{"compound": "CN3Ti4", "space_group": "R-3m", "system": "+1.5% biaxial strain in the (0001) plane", "method": "DFT (PBEsol)", "density of states N(E) averaged over approximately EF ± 0.2 eV [states/eV per atom]": 0.371, "strain energy per atom [meV atom⁻¹]": 7.604, "average in-plane stress (tensile positive) [GPa]": 8.481}
{"compound": "ordered Ta0.5Nb0.5Si2", "space_group": "P2", "method": "SCAN", "remark": "doubtful: it includes the strain energy of another functional's geometry", "formation energy per atom [eV per atom]": -0.46}
{"compound": "FeNaO6Zr2", "space_group": "Amm2", "method": "DFT (PBEsol)", "remark": "not the ground state", "magnetic moment [μB per atom]": 0.50}
{"compound": "F2H2LaLi", "space_group": "R3m", "method": "SevenNet-l3i5+D3(BJ) (machine-learned potential)", "formation energy per atom [eV per atom]": -2.03}
{"compound": "SiMoN2", "space_group": "P4/mmm", "method": "DFT (PBEsol)", "lowest optical-branch frequency at the BZ center (negative for an imaginary mode) [cm^-1]": -383.7}
{"compound": "Al3As6Ga2In", "space_group": "Cm", "method": "PET-OMat-S+D3(BJ) (machine-learned potential)", "volume per atom [Å3/atom]": 23.7}
{"compound": "ordered Sc0.5In0.5N", "space_group": "P4/mmm", "method": "PET-OMAD-S (machine-learned potential)", "Hill-averaged shear modulus GH [GPa]": 116.4, "Hill Young's modulus EH [GPa]": 287.7, "C11 [GPa]": 368.7, "C12 [GPa]": 71.31, "C13 [GPa]": 116.2, "C33 [GPa]": 292.1}
{"compound": "ordered In0.2Ga0.4Al0.4Sb", "space_group": "Cm", "system": "+1.6% biaxial strain in the (010) plane", "method": "DFT (PBE)", "strain energy per atom [meV atom⁻¹]": 4.555, "average in-plane stress (tensile positive) [GPa]": 1.440}
{"compound": "AsCaIn", "space_group": "P-62m", "system": "on the lattice of CaAgAs", "method": "HSE06 hybrid DFT", "calculated band-gap energy [eV]": 0.00}
{"compound": "BiInNb2S4Se4", "system": "sheet", "method": "HSE06 hybrid DFT", "remark": "doubtful", "EA [eV]": 5.14}
{"compound": "Ba2BiO6Ta", "space_group": "I4/m", "system": "+2.4% uniaxial strain along [001], other dimensions held", "method": "HSE06@PBE", "calculated band-gap energy [eV]": 3.87, "experimental value": "Ba2BiO6Ta (R-3): band gap 3.2 eV (film, 40 nm, optical absorption)"}
{"compound": "ordered GaP0.5Sb0.5", "space_group": "P-4m2", "method": "DFT (PBE)", "remark": "doubtful", "Hill-averaged shear modulus GH [GPa]": 31.88, "Hill Young's modulus EH [GPa]": 80.17, "C11 [GPa]": 97.02, "C12 [GPa]": 31.77, "C13 [GPa]": 37.02, "C33 [GPa]": 89.94}